First-principles data

PBEsol run on Ge7Si3 (space group Cm) finished: cell parameter a = 6.843 Å, unit-cell parameter b = 19.77 Å, lattice constant c = 3.954 Å
r2SCAN run on ordered Ba2Zr0.5Ti0.5SnO6 (space group I4/mmm, No. 139) finished: cell volume per atom = 14.0 Å3/atom
PBE run on Al1 Ga1 O3 (space group R32, No. 155), neutral oxygen vacancy defect (VO) (site 1 of 2), 40 atoms/cell finished: mean radial shift ⟨Δr⟩ of the defect's first neighbours (negative if inward) = -0.014 Å, maximum atomic displacement in the host lattice = 0.143 Å
PBE run on CrSn2, (0001) film, about 10 Å thick, with W for the outermost Cr finished: work function φ = 4.25 eV
WC run on C2 Ta1 Zr1 (space group P4/mmm, No. 123) finished: D(E) averaged from about 0.4 eV below to about 0.4 eV above E_F = 0.264 states/eV per atom
r²SCAN0 run on MgZnO2 (space group P4/mmm), Cu substituting for Zn, under -1.5% of biaxial strain in the (001) plane, 1 in 8 (remark: doubtful) finished: calculated largest E_g near the Fermi energy = 4.421 eV [expt.: Mg0.5Zn0.5O (alloy): band gap = 4.5 eV (film, metastable solid solution)]
r2SCAN run on Ag5 O6 Pb1 Sn1 (space group P312, No. 149), neutral oxygen vacancy defect (VO), 26 atoms/cell (remark: doubtful: the average over energy may be far from the value at the Fermi level itself, and can even change the other way) finished: D(E) averaged from about 0.4 eV below to about 0.4 eV above E_F = 0.095 states/eV per atom
PBEsol run on Ag1 Co1 (space group R-3m, No. 166), (11-20) facet, 6.7 Å slab finished: magnetization M = 0.88 Bohr magnetons per atom
PBEsol run on Hf2Zr2Te5Se3, sheet finished: D(E) averaged from about 0.4 eV below to about 0.4 eV above E_F = 0.240 states/eV per atom
r2SCAN run on Fe2P-type Pd2Ge, (10-10) facet, 17.4 Å slab finished: work function φ = 4.71 eV
r²SCAN+D3(BJ) run on 1T-TiSe2 (space group P-3m1), Sn substituting for Ti, 1 in 9 finished: cell parameter a = 3.585 Å, lattice constant c = 6.048 Å, ⟨d_NN⟩ (dopant site, 6-fold coordination) = 2.672 Å, per-atom volume change ΔV/V_0 = 2.973 %
SCAN run on B1 NaF, (0 0 1) facet, 11.6 Å slab finished: ionization energy = 7.23 eV
LAK run on Ge1 Sb2 Se4 (space group R3m, No. 160) (remark: doubtful: it includes the strain energy of another functional's geometry) finished: enthalpy of formation = -0.11 eV per atom
MACE-MPA-0 (machine-learned potential) run on ordered K1.5Na0.5BaSnO4 (space group P1, No. 1) finished: bulk modulus B_0 = 45 GPa
PBEsol run on Li1 N1 O1 Si1 (space group Pca2_1, No. 29), manganese substitutional on lithium (MnLi), site fraction 1/8 finished: cell parameter a = 5.214 Å, unit-cell parameter b = 6.370 Å, lattice constant c = 4.774 Å, ⟨d_NN⟩ (dopant site, 3-fold coordination) = 2.092 Å, per-atom volume change ΔV/V_0 = 0.866 %
PBEsol run on Ni1 Pt1 Si2 (space group Pmc2_1, No. 26), (0 1 0) facet, 5.9 Å slab finished: D(E) averaged from about 0.2 eV below to about 0.2 eV above E_F = 0.636 states/eV per atom
PBE run on L10 NiPt finished: orientation-averaged ρλ product = 4.994 10⁻¹⁶ Ω m², basal-plane resistivity scaling figure of merit (ρ_0λ) = 4.950 10⁻¹⁶ Ω m², (ρλ)_c = 5.085 10⁻¹⁶ Ω m²
PBE+D3(BJ) run on Ca2NF (space group R-3m), neutral Ca vacancy, 28-atom cell finished: cell spin magnetic moment = 2 μB, largest local spin magnetic moment μ_spin = 0.339 μB
PBEsol run on α′-CoFe finished: magnetization M = 2.26 Bohr magnetons per atom [expt.: saturation moment per atom = 2.4 μB (nearly complete atomic order)]
SevenNet-0 (machine-learned potential) run on Ni2 O3 (space group R-3c, No. 167) (remark: without LO-TO splitting) finished: ω_max(Γ) = 356 cm⁻¹
PBE+D2 run on C1 N2 Nb1 Ti2 (space group Immm, No. 71) finished: D(E) averaged from about 0.4 eV below to about 0.4 eV above E_F = 0.377 states/eV per atom
r2SCAN run on ordered InGa0.5Al0.5O3 (space group R3, No. 146), neutral gallium vacancy defect (VGa), 40-atom supercell, elemental reference states (remark: doubtful: it includes the strain energy of another functional's geometry) finished: ΔE_f = 9.24 eV
PBE+SOC run on zinc-blende ZnSe (space group F-43m, No. 216), (1 1 0) facet, 12.2 Å slab finished: ionization energy = 5.64 eV [expt.: ionisation energy = 6.82 eV ((110) face)]
PBEsol run on HT-LiCoO2 (remark: doubtful) finished: static dielectric constant ε_0 = 16.2
PBEsol run on N5 Ta4 (space group I4/m, No. 87), (0 0 1) facet, 6.4 Å slab finished: D(E) averaged from about 0.2 eV below to about 0.2 eV above E_F = 0.332 states/eV per atom
PBE run on Al1 As3 In2 (space group I-4m2, No. 119) finished: density = 4.863 g/cc, mean nearest-neighbour (NN) spacing = 2.586 Å, average distance d_avg from Al to the 4 nearest atoms = 2.517 Å
PBEsol run on C5 Nb2 Si3 (space group Cm, No. 8), neutral carbon vacancy defect (VC) (site 2 of 3), 30-atom supercell, elemental reference states finished: ΔE_f = 0.36 eV
MACE-MPA-0 (machine-learned potential) run on Pb1 S1 Se1 Sn1 (space group R3m, No. 160) finished: polycrystalline shear modulus in the Voigt-Reuss-Hill approximation = 19.28 GPa, Young's modulus E in the Hill approximation = 50.61 GPa, elastic stiffness constant C11 = 71.63 GPa, elastic stiffness constant C12 = 29.09 GPa, elastic stiffness constant C13 = 36.56 GPa, elastic stiffness constant C33 = 58.13 GPa
PBEsol run on CdIn2Se4 (space group P-42m), Ag substituting for Cd, 1 in 4 finished: substitution energy E_sub = 1.72 eV
PBEsol run on ordered MgSe0.5Te0.5 (space group Pmn2_1, No. 31) finished: calculated largest E_g near the Fermi energy = 1.891 eV, calculated electronic gap between occupied and empty levels = 1.891 eV
PBE run on NaCl-type SnTe, (0 0 1) facet, 9.6 Å slab finished: conduction band minimum below the vacuum level = 3.88 eV [expt.: SnTe (Fm-3m): electron affinity = 4.2 eV (8e+20 carriers per cm³, from Al-Al2O3-SnTe junction, tunnelling)]
r2SCAN run on WTiO4 (space group Pnc2), neutral W vacancy, 24-atom cell (remark: doubtful) finished: D(E) averaged from about 0.4 eV below to about 0.4 eV above E_F = 0.287 states/eV per atom